GGA-PBEsol predicts that Na₄AuBiS₄ in C2/m, no. 12 has a unit cell dimension a of 13.93 Å, a unit-cell edge length b of 3.868 Å, a cell parameter along the c axis of 11.14 Å, a calculated density of 4.340 g cm⁻³, an average nearest-neighbor distance of 2.666 Å and a cell angle beta (conventional cell) of 127.0 °.
DFT-LDA gives a nanosheet of CdGeSe₃ a density of states N(E) averaged over approximately E_F ± 0.2 eV of 0.442 states/eV per atom.
r2SCAN meta-GGA predicts that Ti3VO8 in Cm (-3% biaxial strain in the (001) plane) has a longest V–neighbour distance in the first coordination sphere of 1.666 Å and a perpendicular strain ε_⊥ along the (001) normal of 3.082 %.
HSE06@PBE predicts that Ba₂OI₂ in Cmmm, no. 65 has a calculated band gap of 3.60 eV.
GGA-PBE gives W₂MoO₉ in Cmmm, no. 65 (ε_biax = +0.5% in the (001) plane) a V/N of 15.5 Å³/atom.
SevenNet-0 (machine-learned potential) gives HfTa₂Nb₂C₅ in R3m, no. 160 a c44 of 179.0 GPa, a ν (Hill average) of 0.301, an isotropic aggregate V_P of 6.464 km s⁻¹, a transverse sound velocity v_t of the polycrystalline aggregate of 3.452 km s⁻¹ and a θ_D^el of 507.6 K.
HSE06@PBE gives NaRb₃H₄ in Pmmm, no. 47 (ε_[010] = -1%, uniaxial) a calculated E_g (direct) of 3.341 eV.
PW91 gives a nanosheet of vanadium ditelluride a density of states N(E) averaged over approximately E_F ± 0.4 eV of 0.773 states/eV per atom and a maximum site-projected spin moment of 0.001 Bohr magnetons.
GGA-PBE gives FePtPdNi in Pmmm a density of states N(E) averaged over approximately E_F ± 0.2 eV of 0.870 states/eV per atom, a mean magnitude of the group velocity on the Fermi surface of 2.972 10⁵ m/s, a spin polarisation of the electronic states near the Fermi level of -58.76 % and a maximum site-projected spin moment of 3.185 Bohr magnetons.
GGA-PBEsol gives Zr3SiO4 in Imm2 a V/N of 12.4 Å³/atom.
GGA-PBE predicts that B₅AlN₆ in R3, no. 146 (ε_[0001] = +1%, uniaxial) has a unit cell dimension a of 4.608 Å, a cell parameter along the c axis of 13.18 Å, a calculated density of 3.393 g cm⁻³, an average nearest-neighbor distance of 1.598 Å, a distance from aluminum to the closest atom in its first coordination shell of 1.814 Å and a longest Al–neighbour distance in the first coordination sphere of 1.819 Å.
DFT-LDA predicts that PbCdSeTe in R3m, no. 160 (remark: without LO-TO splitting) has a maximum zone-center phonon frequency (no LO-TO splitting) of 134 cm^-1.
r2SCAN meta-GGA gives SnSi₂GeO₈ in C2, no. 5 a ΔE_f of -2.32 eV atom⁻¹.
PBE+D3(BJ) predicts that Ag₂PbSnSe₄ in I-4, no. 82 (shear strain of +3.38% between the [110] and [001] directions) (remark: doubtful) has an electron effective mass m* of 0.44 m_0.
GGA-PBE predicts that NiAs-type PtSb in P63/mmc has a V/N of 21.4 Å³/atom. As measured, it has a volume of 20.20 Å³/atom (diffraction).
DFT-LDA predicts that CdHgZnS3 in Imm2 has a longest S–neighbour distance in the first coordination sphere of 2.514 Å.
PET-OMat-S (machine-learned potential) predicts that CrTi6C4Ge in P-6m2 has a c44 of 91.00 GPa, a ν (Hill average) of 0.270, an isotropic aggregate V_P of 7.985 km s⁻¹, a transverse sound velocity v_t of the polycrystalline aggregate of 4.481 km s⁻¹ and a θ_D^el of 644.3 K.
GGA-PBEsol predicts that sodium cobalt oxide in P-3m1, no. 164 has a calculated density of 5.007 g cm⁻³, an average nearest-neighbor distance of 2.032 Å, a unit cell dimension a of 2.861 Å, a cell parameter along the c axis of 5.330 Å and a shortest distance between cobalt and a neighbouring atom of 1.924 Å.
GGA-PBE gives Sr₂OCl₂ in Cmmm, no. 65 (P = 6 GPa) an electron effective mass m* of 0.62 m_0.
GGA-PBEsol predicts that δ-tungsten mononitride (ε_biax = +1.6% in the (0001) plane) has a V/N of 10.3 Å³/atom. Experimentally, unstrained WN (P-6m2) has a volume of 10.23 Å³/atom (diffraction).
GGA-PBEsol gives Fe₂Pt₃Ni in P2/m, no. 10 (shear strain of +3% between the [001] and [010] directions) a calculated band gap of 0.00 eV.
GW (G0W0@PBE) predicts that marcasite-type osmium diphosphide in Pnnm, no. 58 (ε_[100] = -1%, uniaxial) has a calculated E_g (direct) of 1.090 eV.
GGA-PBEsol gives WMo₃O₁₂ in Pm, no. 6 (ε_[100] = +2.4%, uniaxial) an electron effective mass m* of 1.13 m_0.
PET-OMat-S (machine-learned potential) predicts that ReSnS₂Te₂ in Imm2, no. 44 (ε_biax = -0.5% in the (100) plane) has a V/N of 28.4 Å³/atom.
r2SCAN meta-GGA predicts that Zn4InScO7 in P63/mmc has an electron effective mass m* of 0.25 m_0.
GGA-PBEsol predicts that In₂NiF₄ in I4/mmm, no. 139 (remark: not the ground state; doubtful) has an electron effective mass m* of 1.56 m_0.
GGA-PBEsol predicts that a nanosheet of LiSbBr₄ (remark: doubtful) has a hole effective mass (harmonic mean over directions) of 1.016 m_0.
SevenNet-0 (machine-learned potential) gives AgCuSn₂ in Pnnm, no. 58 (remark: doubtful: it relaxed to a cell whose proportions differ from the given one's by over 8%) a V/N of 21.7 Å³/atom.
DFT-LDA gives YInGa₂O₆ in P-3m1, no. 164 (ε_biax = -3% in the (0001) plane) an electron effective mass m* of 0.29 m_0.
GGA-PBEsol predicts that Zr₂Ni₈AgGa in R3m, no. 160 has a density of states N(E) averaged over approximately E_F ± 0.4 eV of 0.775 states/eV per atom.
GGA-PBEsol predicts that ZrCrO₅ in Pm, no. 6 has a calculated density of 4.348 g cm⁻³, an average nearest-neighbor distance of 1.795 Å, a unit cell dimension a of 3.902 Å, a unit-cell edge length b of 3.567 Å, a cell parameter along the c axis of 6.170 Å and a cell angle beta (conventional cell) of 96.91 °.
GGA-PBEsol gives CoAg₂Cu₂ in R3m, no. 160 (ε_biax = +0.5% in the (0001) plane) a unit cell dimension a of 2.698 Å, a cell parameter along the c axis of 32.20 Å, a calculated density of 9.860 g cm⁻³, an average nearest-neighbor distance of 2.605 Å, a distance from copper to the closest atom in its first coordination shell of 2.473 Å and a longest Cu–neighbour distance in the first coordination sphere of 2.706 Å.